At the MACE-MPA-0 (machine-learned potential) level, orthorhombic In4AlP2Sb3 in Imm2 (under biaxial strain of +0.5% in the (001) plane) shows a volume of 30.6 Å³/atom.

According to DFT (LDA), rhombohedral ordered Sc0.5In0.5N in R-3m has a mean electronic relative permittivity of 9.419.

According to PET-MAD-S 1.6 (machine-learned potential), rhombohedral PbAl7 in R-3m (remark: without LO-TO splitting) has a highest zone-center phonon of 359 cm-1.

At the r2SCAN+D3(BJ) level, orthorhombic Sn7ZnO8 in Pmm2 (under biaxial strain of -0.5% in the (001) plane) shows a lattice constant a of 3.796 Å, a lattice constant b of 7.523 Å, a lattice constant c of 9.545 Å, a density of 6.241 g/cm³, a mean distance to the nearest neighbour of 2.153 Å and a shortest distance from O to its first shell of neighbours of 1.993 Å.

According to DFT (PBE), monoclinic ordered Sc0.8In0.2N in C2/m has a formation energy of -1.44 eV/atom.

According to DFT (LDA), monoclinic zirconium germanate in P21 has an electron effective mass of 0.60 m_e.

At the DFT (PBEsol) level, cubic LaTiO3 in Pm-3m shows a lattice constant a of 3.912 Å, a density of 6.512 g/cm³ and a mean distance to the nearest neighbour of 2.118 Å. Experimentally, it has a = 3.92 Å (diffraction).

At the DFT (LDA) level, B1 silver fluoride (under biaxial strain of -1% in the (110) plane) (remark: doubtful) shows a density of states within about 0.2 eV of the Fermi level of 0.264 states/eV per atom.

At the GFN1-xTB (tight binding) level, trigonal ordered AlP0.25As0.75 in P3m1 shows an elastic constant C44 of 24.08 GPa, a Poisson's ratio (Hill average) of 0.307, a Vickers hardness (empirical estimate) of 4.542 GPa, a longitudinal speed of sound in a polycrystal of 5.553 km/s, a transverse speed of sound in a polycrystal of 2.930 km/s and an elastic Debye temperature of 350.5 K.

According to DFT (PBE), tetragonal TaSiC2 in P-4m2 has a density of states within about 0.2 eV of the Fermi level of 0.526 states/eV per atom, a mean Fermi velocity of 4.043 10⁵ m/s, a Drude plasma energy (mean over directions) of 4.604 eV, a Drude plasma energy (in the basal plane) of 4.972 eV, a Drude plasma energy (along c) of 3.762 eV and a resistivity times mean free path, ρλ (mean over directions) of 10.74 10⁻¹⁶ Ω m².

At the PET-OMat-S (machine-learned potential) level, Ti3C2Si in P63/mmc (+1% uniaxial strain along [1-100], other dimensions held) shows an energy relative to the unstrained cell of 1.248 meV/atom and a uniaxial stress, positive in tension of 3.252 GPa.

At the HSE06@PBE level, trigonal ordered Sn0.2Si0.8C in P3m1 (under 1.5 GPa) shows a calculated band gap of 1.48 eV.

At the DFT (PBEsol) level, monoclinic Mg3Zn3W2N8 in Pm shows a lattice constant a of 5.267 Å, a lattice constant b of 6.622 Å, a lattice constant c of 5.725 Å, a density of 6.226 g/cm³, a mean distance to the nearest neighbour of 1.938 Å and a β of the conventional cell of 90.02 °.

At the rSCAN level, orthorhombic Mg14SiBi in Amm2 (under biaxial strain of +1.5% in the (001) plane) shows a density of states within about 0.4 eV of the Fermi level of 0.401 states/eV per atom.

According to DFT (r2SCAN), monoclinic Nb3W3C5 in Cm (under biaxial strain of -0.8% in the (001) plane) has a lattice constant a of 5.359 Å, a lattice constant b of 9.348 Å, a lattice constant c of 5.406 Å, a density of 11.60 g/cm³, a mean distance to the nearest neighbour of 2.113 Å and a shortest distance from Nb to its first shell of neighbours of 2.098 Å.

According to HSE06@PBE, rhombohedral Zn2HfPbO6 in R3 has a calculated smallest direct gap of 3.094 eV.

According to DFT (PBE), tetragonal HfNbO4 in P-4m2 has a volume of 11.0 Å³/atom.

According to PBE+U, rhombohedral CrVO3 in R32 (under biaxial strain of +1% in the (0001) plane) (remark: doubtful: the run may have ended in a false, metastable or unconverged electronic or spin state) has a largest spin moment on one atom of 2.814 μB.

At the DFT (LDA) level, orthorhombic Zr2VRu3Si3 in Amm2 (uniaxial strain ∥ [100]: -4.5%) (remark: doubtful) shows a magnetic moment of 0.02 μB/atom.

At the DFT (r2SCAN) level, YVAl6 in Cmmm (Amm2 order with 80% unlike pairs) shows a calculated band gap of 0.00 eV.

At the DFT (PBEsol) level, monoclinic Lu4In4AlGaN10 in Pm (remark: doubtful) shows a formation energy of -0.77 eV/atom.

At the CHGNet 0.3.0 (machine-learned potential) level, cubic barium titanate (under biaxial strain of +0.8% in the (110) plane) shows a volume of 13.3 Å³/atom. Measurements on unstrained BaTiO3 (Pm-3m) find a volume of 12.86 Å³/atom (diffraction).

At the DFT (r2SCAN) level, rhombohedral Zr6CN3 in R3 (-4.5% biaxial strain in (0001), no Poisson relaxation) shows a mean distance to the nearest neighbour of 2.209 Å, a shortest distance from Zr to its first shell of neighbours of 2.204 Å and a longest distance from Zr to its first shell of neighbours of 2.264 Å.

According to LDA (VWN), Hg2CuTi-type Ti2CoSi (under biaxial strain of +2% in the (001) plane) has a magnetic moment of 0.74 μB/atom.